| formula | space group | functional | V/N [Å³ per atom] | observed |
|---|---|---|---|---|
| SrCO3 | R32, no. 155 | MACE-MPA-0 (machine-learned potential) | 14.8 | SrCO3 (Pnma): volume = 12.76 Å³/atom (diffraction) |
| Ti2Te2P | R-3m, no. 166 | r2SCAN+D3(BJ) | 21.8 | - |
| HfNbN | P4/nmm, no. 129 | r2SCAN+SOC | 14.0 | - |
| La5InSc2O12 | P1 | SevenNet-l3i5 (machine-learned potential) | 16.1 | - |
| NiSi | Pmmn | r2SCAN meta-GGA | 11.3 | NiSi (Pnma): volume = 12.10 Å³/atom (diffraction) |
| HfRhZn2 | Cmm2 | r2SCAN+SOC | 15.7 | - |
| Pd3Se | Cmcm, no. 63 | DFT (PBEsol) | 15.9 | - |
| In3S4 | Fd-3m | DFT (PBEsol) | 23.7 | volume = 22.02 Å³/atom (diffraction) |
| Ba2SrRuO5 | Immm, no. 71 | DFT (PBEsol) | 15.6 | - |
| Mn3Fe4 | I4/mmm, no. 139 | MEAM (force field) | 12.0 | - |
| Rb3RhH6 | Fm-3m | PET-OMat-S+D3(BJ) (machine-learned potential) | 16.1 | - |
| Ta2Ti3WRu6 | Immm | HSE06 hybrid DFT | 14.8 | - |
| CaAuZn3 | Cmcm, no. 63 | r2SCAN meta-GGA | 19.2 | - |
| Sc2SiGeO7 | P21 | rigid-ion Morse (force field) | 12.0 | - |
| Ag2HgSiS3Te | Cm, no. 8 | r2SCAN meta-GGA | 24.3 | - |
| V4CuAgGa2 | Pm, no. 6 | MACE-MPA-0 (machine-learned potential) | 14.1 | - |